DFT results

r2SCAN+D3(BJ)-ATM gives orthorhombic AlAgO2 an atomic volume of 12.6 Å^3/atom. When it is measured, the volume is 12.73 Å³/atom (diffraction). DFT-PBEsol gives Ag substituting for Ti in C15 TiCo2 [Fd-3m] (1 in 16) a DOS within ~0.4 eV of EF of 1.383 states/eV per atom. HISS gives AlGaPtSc(0 1 0) surface [No. 36] (9.7 Å thin film) a DOS within ~0.2 eV of EF of 0.400 states/eV per atom. r2SCAN+D3(BJ)-ATM predicts that a neutral selenium self-interstitial in ordered CdS0.375Se0.625 [No. 156] (48 atoms per supercell, pure elements as reference) (remark: doubtful: it includes the strain energy of another functional's geometry) has a formation enthalpy of 1.31 eV. DFT-HSE06 predicts that AlCu6Co(11-20) surface [No. 166] (6.0 Å thin film) (remark: doubtful: it includes the strain energy of another functional's geometry) has a specific surface energy of 1.44 J/m^2. DFT-HSE06 predicts that HfZrCGe [P-6m2] has a DOS within ~0.4 eV of EF of 0.307 states/eV per atom. DFT-PBEsol gives ordered TaW0.5Mo0.5P2(11-20) surface [No. 187] (4.9 Å thin film) a vacuum work function of 4.57 eV. DFT-PBEsol predicts that TlIr2U2 [No. 127] has a magnetization M of 0.33 μ_B/atom. DFT-HSE06 predicts that the (100) surface of YRuO3 [Pnma] (11.6 Å film) has a largest on-site spin moment of 0.687 μB. DFT-PBEsol predicts that chlorine incorporated on the selenium sublattice (next to 2 Cd and 2 Hg) in ordered Mg0.25Cd0.5Hg0.25Se [No. 25] (on 1 of 16 sublattice sites) has a calculated largest energy gap near the Fermi level of 0.557 eV and a calculated ε(lowest unoccupied) − ε(highest occupied) of 0.000 eV. DFT-PBEsol predicts that Ti substituting for Mo (site 3 of 4) in W2Mo7Pt3 [Pm] (1 in 14) has an energy of substitution of -0.55 eV. DFT-HSE06 predicts that AuMoV2 [No. 129] has a calculated band gap of 0.00 eV. DFT-PBEsol gives a neutral H interstitial in RbYIn2Cl6 [R3] (30-atom cell) a total magnetization of the cell of 1 μB and a largest on-site spin moment of 0.154 μB. r2SCAN+D3(BJ)-ATM predicts that PtIrSi(1 1 0) surface [No. 216] (11.9 Å thin film) (remark: doubtful: it includes the strain energy of another functional's geometry) has a specific surface energy of 2.44 J/m^2. r2SCAN+rVV10 predicts that gallium incorporated on the mercury sublattice (2-fold site) in Hg2OCl [No. 2] (on 1 of 16 sublattice sites) has an energy of substitution of -1.18 eV. N12 predicts that Zr substituting for Nb in TaNb2W4Mo [Pmmm] (1 in 8) (remark: doubtful: it includes the strain energy of another functional's geometry) has an energy of substitution of 0.65 eV. HISS gives Ta2Hf2CN3 [No. 164] a calculated band gap of 0.00 eV. DFT-PBEsol gives vanadium incorporated on the tantalum sublattice in TaTi2Si6 [No. 21] (on 1 of 4 sublattice sites) a DOS within ~0.4 eV of EF of 0.331 states/eV per atom. DFT-HSE06 predicts that HfTa [Pm-3m] has an atomic volume of 20.1 Å^3/atom. vdW-DF3-opt1 predicts that silver incorporated on the platinum sublattice in CoPtO2 [No. 166] (Ag doping level: 25%) has a DOS within ~0.4 eV of EF of 0.294 states/eV per atom. DFT-r2SCAN gives S substituting for N (site 3 of 3) in Ga3SiCN3 [Pm] (1 in 12) a calculated largest energy gap near the Fermi level of 2.765 eV and a calculated ε(lowest unoccupied) − ε(highest occupied) of 0.000 eV. DFT (LDA) gives zinc incorporated on the mercury sublattice in AlHg2AgSe4 [No. 121] (on 1 of 8 sublattice sites) (remark: doubtful: it includes the strain energy of another functional's geometry) an energy of substitution of -0.93 eV. PET-OMat-S (machine-learned potential) gives the (101) surface of TiNi2Si3 [I4/mmm] (11.0 Å film) a specific surface energy of 1.81 J/m^2. DFT-r2SCAN predicts that NaTaO3 [R3c] has an atomic volume of 11.8 Å^3/atom. Experiment gives NaTaO3 (Pnma) a volume of 12.54 Å³/atom (diffraction).